Simulation summary

| Crystal | Space group | Case | Method | Remark | Result | observed |
|---|---|---|---|---|---|---|
| MnTiF6 (manganese titanium fluoride) | R-3 | - | r2SCAN+U | - | largest site-resolved magnetic moment 4.26 μB; saturation magnetization 0.00 T; energy advantage of parallel spin alignment over the best alternative arrangement -1 meV per magnetic atom | - |
| Li4Co5O10 | C2/m | - | r2SCAN+U | - | net magnetization 0.00 μB per atom | - |
| Na2S3Si | Cmc21 | - | r2SCAN meta-GGA | - | D_calc 1.97 g cm⁻³; energy relative to competing phases 32 meV atom⁻¹; cohesive energy 3.78 eV atom⁻¹ | - |
| GaCl (gallium chloride) | Fm-3m | - | r2SCAN+U+rVV10 | - | net magnetization 0.00 μB per atom | - |
| Cs2CoO3 (cesium cobalt oxide) | C2/m | - | r2SCAN meta-GGA | - | atomic volume 21.9 Å³/atom | - |
| HfBe | Pm-3m | - | DFT (PBE) | - | ΔEf -0.08 eV atom⁻¹ | - |
| Al2FNbO5 | C2/m | - | r2SCAN+D4 | - | D_calc 4.12 g cm⁻³; energy relative to competing phases 65 meV atom⁻¹ | - |
| Al2V6O9 | C2/m | - | r2SCAN+U | - | atomic volume 9.8 Å³/atom | - |
| zavaritskite (BiFO) | P4/nmm | - | HSE06 hybrid DFT | - | calculated band gap 4.50 eV | band gap = 3.6 eV (matlockite (PbFCl) type) |
| ordered Cs0.5Rb0.5VF3 | P-6m2 | - | r2SCAN meta-GGA | - | D_calc 4.18 g cm⁻³; energy relative to competing phases 45 meV atom⁻¹; cohesive energy 4.64 eV atom⁻¹ | - |
| ordered SeBr1.5Cl0.5 | R3 | - | HSE06 hybrid DFT | - | calculated band gap 2.73 eV | - |
| NaNiO | I4/mmm | - | r2SCAN meta-GGA | the magnetic order is undecided | net magnetization 0.33 μB per atom | - |
| CrFe2SnGe2 (chromium iron tin germanide) | Cmmm | - | r2SCAN meta-GGA | - | net magnetization 1.00 μB per atom | - |
| InBi | P6/mmm | - | r2SCAN meta-GGA | - | net magnetization 0.00 μB per atom | - |
| alpha-RuP4 | P21/c | no spin | r2SCAN meta-GGA | - | atomic volume 15.5 Å³/atom | RuP4 (P-1): volume = 15.44 Å³/atom (diffraction) |
| V2TcO7 (vanadium technetium oxide) | Cmmm | - | r2SCAN+U | - | net magnetization 0.00 μB per atom | - |
| RbBiF4 (rubidium bismuth fluoride) | P4/mmm | - | r2SCAN meta-GGA | - | net magnetization 0.00 μB per atom | - |
| YFeSnH (yttrium iron tin hydride) | P4/nmm | - | r2SCAN meta-GGA | - | atomic volume 16.6 Å³/atom | - |
| K3P (potassium phosphide) | P63/mmc | - | evGW0 | - | calculated band gap 1.18 eV | - |
| LiTlF2 (lithium thallium fluoride) | C2/c | - | DFT (PBE) | - | net magnetization 0.00 μB per atom | - |
| Li-Mn-Al compound LiMn4Al8 | I4/mmm | - | r2SCAN meta-GGA | - | net magnetization 0.82 μB per atom | - |
| Li2Mg(CO3)2 | C2/m | - | r2SCAN+rVV10 | - | D_calc 2.43 g cm⁻³; energy relative to competing phases 42 meV atom⁻¹; cohesive energy 5.52 eV atom⁻¹ | - |
| CsKPdPo2 | Pmmn | - | r2SCAN meta-GGA | - | D_calc 6.04 g cm⁻³; energy relative to competing phases 13 meV atom⁻¹; cohesive energy 2.79 eV atom⁻¹ | - |
| Ti3Te (titanium telluride) | Fm-3m | - | r2SCAN meta-GGA | - | net magnetization 0.00 μB per atom | - |